DFT results

Ta2P3 (C2/m) / PET-OMat-S (machine-learned potential) / Hill-averaged shear modulus GH: 64.50 GPa / Young's modulus (Voigt–Reuss–Hill average): 163.3 GPa / Voigt-Reuss-Hill Poisson ratio ν_VRH: 0.266 / polycrystalline longitudinal elastic wave velocity vl: 4.867 km/s / polycrystalline transverse sound velocity: 2.747 km/s / Debye temperature (elastic): 349.3 K
SrPbTe2 (P4/mmm), keeping the CaPbTe2 lattice / PET-OMAD-S (machine-learned potential) / Hill-averaged shear modulus GH: 22.29 GPa / Young's modulus (Voigt–Reuss–Hill average): 58.67 GPa / elastic constant C11: 83.77 GPa / elastic constant C12: 61.82 GPa / elastic constant C13: 13.02 GPa / elastic constant C33: 135.9 GPa
Au3Ag2Zn (Cmmm) / PET-MAD-S 1.6 (machine-learned potential) / Hill-averaged shear modulus GH: 24.51 GPa / Young's modulus (Voigt–Reuss–Hill average): 68.27 GPa / Voigt-Reuss-Hill Poisson ratio ν_VRH: 0.393 / polycrystalline longitudinal elastic wave velocity vl: 3.128 km/s / polycrystalline transverse sound velocity: 1.316 km/s / Debye temperature (elastic): 172.1 K
Nb4Ag3 (P6/mmm) / PET-MAD-S 1.6 (machine-learned potential) / Hill-averaged shear modulus GH: 28.06 GPa / Young's modulus (Voigt–Reuss–Hill average): 78.17 GPa / elastic constant C11: 228.8 GPa / elastic constant C12: 131.5 GPa / elastic constant C13: 92.55 GPa / elastic constant C33: 113.9 GPa
Mg6S2Se3Te (Pm) / PET-MAD-S 1.6 (machine-learned potential) / Hill-averaged shear modulus GH: 18.01 GPa / Young's modulus (Voigt–Reuss–Hill average): 48.03 GPa / Voigt-Reuss-Hill Poisson ratio ν_VRH: 0.334 / polycrystalline longitudinal elastic wave velocity vl: 4.874 km/s / polycrystalline transverse sound velocity: 2.435 km/s / Debye temperature (elastic): 273.9 K
K2LiSb (Cmcm) / PET-MAD-S 1.6 (machine-learned potential) / Hill-averaged shear modulus GH: 6.09 GPa / Young's modulus (Voigt–Reuss–Hill average): 16.07 GPa / Voigt-Reuss-Hill Poisson ratio ν_VRH: 0.320 / polycrystalline longitudinal elastic wave velocity vl: 3.094 km/s / polycrystalline transverse sound velocity: 1.590 km/s / Debye temperature (elastic): 161.1 K
Cd2SnS3 (Immm) / PET-OMAD-S (machine-learned potential) / Hill-averaged shear modulus GH: 29.35 GPa / Young's modulus (Voigt–Reuss–Hill average): 77.60 GPa / highest Gamma-point phonon wavenumber of the calculated cell: 232.1 cm-1 / Voigt-Reuss-Hill Poisson ratio ν_VRH: 0.322 / polycrystalline longitudinal elastic wave velocity vl: 4.381 km/s / polycrystalline transverse sound velocity: 2.245 km/s
Y4Au3Zn (P4/mmm) / PET-OMAD-S (machine-learned potential) / Hill-averaged shear modulus GH: 33.83 GPa / Young's modulus (Voigt–Reuss–Hill average): 88.90 GPa / elastic constant C11: 116.9 GPa / elastic constant C12: 63.22 GPa / elastic constant C13: 60.91 GPa / elastic constant C33: 113.8 GPa
HfV4Mo (Cmmm) / PET-OMat-S (machine-learned potential) / Hill-averaged shear modulus GH: 42.60 GPa / Young's modulus (Voigt–Reuss–Hill average): 117.4 GPa / Voigt-Reuss-Hill Poisson ratio ν_VRH: 0.378 / polycrystalline longitudinal elastic wave velocity vl: 4.998 km/s / polycrystalline transverse sound velocity: 2.215 km/s / Debye temperature (elastic): 300.2 K
hexagonal C40 TiSi2 / PET-OMat-S (machine-learned potential) / Hill-averaged shear modulus GH: 94.60 GPa / Young's modulus (Voigt–Reuss–Hill average): 229.9 GPa / elastic constant C11: 271.6 GPa / elastic constant C12: 42.63 GPa / elastic constant C13: 67.08 GPa / elastic constant C33: 323.4 GPa [observed: TiSi2 (Fddd): shear modulus 115 GPa; TiSi2 (orthorhombic, Fddd): Young's modulus 255.6 GPa]
AgCuIn2Se4 (I-42m) / MACE-MPA-0 (machine-learned potential) / Hill-averaged shear modulus GH: 14.19 GPa / Young's modulus (Voigt–Reuss–Hill average): 38.64 GPa / elastic constant C11: 56.88 GPa / elastic constant C12: 42.29 GPa / elastic constant C13: 40.34 GPa / elastic constant C33: 57.71 GPa
TaCu (R-3m) / PET-MAD-S 1.6 (machine-learned potential) / Hill-averaged shear modulus GH: 35.78 GPa / Young's modulus (Voigt–Reuss–Hill average): 98.98 GPa / ΔE relative to the CsCl-type structure: 90.19 meV per atom / Voigt-Reuss-Hill Poisson ratio ν_VRH: 0.383 / polycrystalline longitudinal elastic wave velocity vl: 3.764 km/s / polycrystalline transverse sound velocity: 1.638 km/s
Au7Cu (I4/mmm) / EAM (force field) / Hill-averaged shear modulus GH: 32.20 GPa / Young's modulus (Voigt–Reuss–Hill average): 90.65 GPa / elastic constant C11: 187.6 GPa / elastic constant C12: 152.2 GPa / elastic constant C13: 152.4 GPa / elastic constant C33: 186.4 GPa
Li2CdSiS2Se2 (Pm) / SevenNet-l3i5 (machine-learned potential) / Hill-averaged shear modulus GH: 14.83 GPa / Young's modulus (Voigt–Reuss–Hill average): 39.12 GPa / highest Gamma-point phonon wavenumber of the calculated cell: 489.2 cm-1 / energy relative to the Fmm2 ordering: 0.731 meV per atom / Voigt-Reuss-Hill Poisson ratio ν_VRH: 0.319 / polycrystalline longitudinal elastic wave velocity vl: 4.040 km/s
Mn2Co2Al7 (C2/m) / MACE-MPA-0 (machine-learned potential) / Hill-averaged shear modulus GH: 62.64 GPa / Young's modulus (Voigt–Reuss–Hill average): 159.4 GPa / Voigt-Reuss-Hill Poisson ratio ν_VRH: 0.273 / polycrystalline longitudinal elastic wave velocity vl: 6.537 km/s / polycrystalline transverse sound velocity: 3.654 km/s / Debye temperature (elastic): 509.8 K
Ni4Cu3In3 (P2/m) / MACE-MPA-0 (machine-learned potential) / Hill-averaged shear modulus GH: 33.48 GPa / Young's modulus (Voigt–Reuss–Hill average): 90.56 GPa / Voigt-Reuss-Hill Poisson ratio ν_VRH: 0.353 / polycrystalline longitudinal elastic wave velocity vl: 4.247 km/s / polycrystalline transverse sound velocity: 2.026 km/s / Debye temperature (elastic): 271.1 K
Sr2AuP (R3m) / N12 / Hill-averaged shear modulus GH: 16.32 GPa / Young's modulus (Voigt–Reuss–Hill average): 41.80 GPa / elastic constant C11: 57.83 GPa / elastic constant C12: 23.56 GPa / elastic constant C13: 18.53 GPa
HfZr4N5 (I4/mmm) / PET-MAD-S 1.6 (machine-learned potential) / Hill-averaged shear modulus GH: 132.0 GPa / Young's modulus (Voigt–Reuss–Hill average): 327.7 GPa / elastic constant C11: 376.8 GPa / elastic constant C12: 181.5 GPa / elastic constant C13: 75.52 GPa / elastic constant C33: 482.0 GPa
HgSe (R3m), on the lattice of CdSe / PET-MAD-S 1.6 (machine-learned potential) / Hill-averaged shear modulus GH: 11.23 GPa / Young's modulus (Voigt–Reuss–Hill average): 31.52 GPa / elastic constant C11: 71.46 GPa / elastic constant C12: 48.91 GPa / elastic constant C13: 41.74 GPa / elastic constant C33: 79.15 GPa [observed: unstrained HgSe (F-43m): shear modulus 14.8 GPa (isotropic average of measured elastic constants)]
Ti6Co5Cu (Immm) / EAM (force field) / Hill-averaged shear modulus GH: 30.20 GPa / Young's modulus (Voigt–Reuss–Hill average): 83.91 GPa / Voigt-Reuss-Hill Poisson ratio ν_VRH: 0.389 / polycrystalline longitudinal elastic wave velocity vl: 5.158 km/s / polycrystalline transverse sound velocity: 2.196 km/s / Debye temperature (elastic): 304.7 K
HgCdSeTe (P3m1) / Stillinger-Weber (force field) / Hill-averaged shear modulus GH: 19.75 GPa / Young's modulus (Voigt–Reuss–Hill average): 51.94 GPa / elastic constant C11: 74.54 GPa / elastic constant C12: 34.36 GPa / elastic constant C13: 31.32 GPa / elastic constant C33: 78.45 GPa
V3Nb2 (R-3m) / SevenNet-l3i5 (machine-learned potential) / Hill-averaged shear modulus GH: 18.75 GPa / Young's modulus (Voigt–Reuss–Hill average): 54.25 GPa / elastic constant C11: 199.1 GPa / elastic constant C12: 156.3 GPa / elastic constant C13: 150.5 GPa / elastic constant C33: 223.2 GPa
LaNi2GeSb (P4/nmm) / PET-OMat-S (machine-learned potential) / Hill-averaged shear modulus GH: 33.24 GPa / Young's modulus (Voigt–Reuss–Hill average): 90.03 GPa / elastic constant C11: 172.4 GPa / elastic constant C12: 60.19 GPa / elastic constant C13: 75.62 GPa / elastic constant C33: 157.7 GPa
rutile NbO2 / PET-OMat-S (machine-learned potential) / Hill-averaged shear modulus GH: 94.19 GPa / Young's modulus (Voigt–Reuss–Hill average): 248.8 GPa / total energy with respect to the I41/a structure: 23.34 meV per atom / Voigt-Reuss-Hill Poisson ratio ν_VRH: 0.321 / polycrystalline longitudinal elastic wave velocity vl: 7.962 km/s / polycrystalline transverse sound velocity: 4.091 km/s [observed: NbO2 (tetragonal, I41/a): shear modulus 97.19 GPa (296 K, Hill average from single-crystal constants, ultrasonic pulse), Poisson's ratio 0.319 (296 K, Hill average from single-crystal constants, ultrasonic pulse), longitudinal speed of sound 7.832 km/s (296 K, Hill average from single-crystal constants, ultrasonic pulse), transverse speed of sound 4.041 km/s (296 K, Hill average from single-crystal constants, ultrasonic pulse)]